1. CuMoO₄ (copper molybdate) (space group Cmcm, #63): PBEsol heat of formation -1.5 eV per atom [observed: CuMoO4 (P-1): formation enthalpy = -226.6 kcal/mol]
2. Ag₂Pb₃ (space group P6₃/mmc, #194): PET-OMAD-S (machine-learned potential) heat of formation 0.1 eV per atom
3. HfZrV₂O₈ (space group P422, #89): r2SCAN heat of formation -3.2 eV per atom
4. Co₄IrRhSi₂ (space group P4̄m2, #115): HSE06 (remark: doubtful: it relaxed to a cell whose proportions differ from the given one's by over 8%) heat of formation -0.6 eV per atom
5. ZnIrBr₆ (space group P3̄, #147): HSE06 (remark: doubtful: it includes the strain energy of another functional's geometry) heat of formation -0.5 eV per atom
6. chalcopyrite magnesium silicon phosphide: AM05 (remark: doubtful: it includes the strain energy of another functional's geometry) heat of formation -0.4 eV per atom
7. InGa5P3Sb3 (space group P3m1): WC (remark: doubtful: it includes the strain energy of another functional's geometry) heat of formation -0.1 eV per atom
8. Ga₃O (space group P6₃22, #182): PBEsol heat of formation -0.4 eV per atom
9. LaPt₂Zn₂ (space group I4/mmm, #139): vdW-DF2 heat of formation -1.0 eV per atom
10. AgInTe₂ (silver indium telluride) (space group Pca2₁, #29): LDA heat of formation -0.1 eV per atom [observed: AgInTe2 (I-42d): formation enthalpy = -115 kJ/mol (at 298 K, by electromotive force measurements)]
11. C₁₃H₁₇I₂N₅O₂Pt (space group P1̄, #2): r2SCAN+D3(BJ) heat of formation -0.2 eV per atom
12. Pd₆PTe₂ (space group I4mm, #107): TM (remark: doubtful: it includes the strain energy of another functional's geometry) heat of formation -0.3 eV per atom